Q: What does PET-OMat-S (machine-learned potential) give for Sc$_{2}$HfInC (space group #123)?
A: The volume is 18.6 Å³/atom.

Task: estimate the GGA-PBEsol result for ordered Co$_{3}$Si$_{0.5}$Ge$_{0.5}$ (space group #225).
Answer: volume 10.4 Å³/atom

Task: estimate the DFT-LDA result for LaHBrI (space group R3m).
Answer: volume 25.8 Å³/atom

Task: estimate the r²SCAN result for ordered Ge$_{0.2}$Si$_{0.8}$C (space group #82).
Answer: volume 10.6 Å³/atom

Q: What does rev-vdW-DF2 give for SbAsO$_{4}$ (space group #88)?
A: The volume is 12.3 Å³/atom.
In the lab, SbAsO4 (P21/m) shows a volume of 14.65 Å³/atom (diffraction).

Q: What does PET-OMat-S (machine-learned potential) give for CuAgAl$_{2}$Se$_{2}$Te$_{2}$ (space group #1)?
A: The volume is 26.5 Å³/atom.

Task: estimate the r2SCAN+D3(BJ) result for TiPt2S2Se4 (space group P3m1).
Answer: volume 21.0 Å³/atom

Q: What does GGA-PBEsol give for PbMg4Te3Se2 (space group C2/m)?
A: The volume is 25.1 Å³/atom.